Simulation summary

PBEsol run on IrMoO₅ in Amm2 finished: density of states N(E) averaged over approximately EF ± 0.2 eV = 0.261 states/eV per atom
optB88-vdW run on Sb₄S₃Te₃, Pb substitutional on Sb (site 2 of 2) in a sheet, 1 in 8 (remark: doubtful) finished: substitution energy = -0.21 eV
PBE run on Ge2SiN4 in I-42d, neutral Si vacancy, 28-atom cell, from the pure elements finished: ΔEf = 10.06 eV
r2SCAN run on A15 Nb₃Ga in Pm3̄n, Zn substitutional on Ga, 1 in 8 finished: density of states N(E) averaged over approximately EF ± 0.4 eV = 1.146 states/eV per atom
MACE-MPA-0 (machine-learned potential) run on ZnTe in I4̄m2, neutral antisite Te on the Zn sublattice, under -1.2% of biaxial strain in the (001) plane, 32-atom cell, Zn-rich finished: ΔEf = 3.60 eV
PW91 run on CoSi₂, thin film exposing the (111) face, about 12 Å thick, with Cu for the outermost Si (remark: doubtful) finished: density of states N(E) averaged over approximately EF ± 0.2 eV = 0.438 states/eV per atom
PBE run on face-centered cubic Cd, (001) facet, 11.3 Å film finished: computed band gap = 0.00 eV; vs lab value: bulk Cd (P63/mmc): band gap 0 eV (a metal, no gap)
HSE06 run on CsRbTiF₆ in P3m1, (112̄0) facet, 9.1 Å film finished: computed band gap = 6.53 eV
PBE run on BaSr₃S₄ in Pm3̄m finished: density = 3.732 g/cm^3, avg. NN distance rNN = 3.086 angstrom, a-axis lattice constant = 6.172 angstrom, mean nearest-neighbour (NN) distance of strontium for a coordination number of 6 = 3.086 angstrom, mean nearest-neighbour (NN) distance of barium for a coordination number of 6 = 3.086 angstrom
PBEsol run on BaSeS₃ in P2₁/m, (100) facet, 5.4 Å film finished: specific surface energy = 0.27 J m⁻²
LDA run on GeSi₂N₄ in Pm, neutral N-site vacancy (site 1 of 8), 28-atom cell (remark: doubtful: the moment doesn't fit the electron count, so bands are partly filled on this k-mesh) finished: total spin magnetic moment of the cell = 0.592 μ_B, highest spin moment of any atom = 0.097 μ_B
RPBE run on PtCuSn₂ in P3̄m1, (101̄0) facet, 14.1 Å film (remark: doubtful: it includes the strain energy of another functional's geometry) finished: specific surface energy = 0.73 J m⁻²
PBE run on LaO in Fm3̄m, (110) facet, 5.4 Å film (remark: doubtful: it includes the strain energy of another functional's geometry) finished: specific surface energy = 1.27 J m⁻²
LDA run on MoCr₂Ge₆ in C222, (001) facet, 6.7 Å film (remark: doubtful) finished: specific surface energy = 1.68 J m⁻²
LDA run on HfSnSSe₃ in P3m1, Br substitutional on Se (site 2 of 3), 16.7% Br (remark: doubtful) finished: total spin magnetic moment of the cell = 0.000 μ_B, highest spin moment of any atom = 0.000 μ_B
optB88-vdW run on TiZrN₂ in P4/mmm, (110) facet, 4.4 Å film finished: density of states N(E) averaged over approximately EF ± 0.2 eV = 0.560 states/eV per atom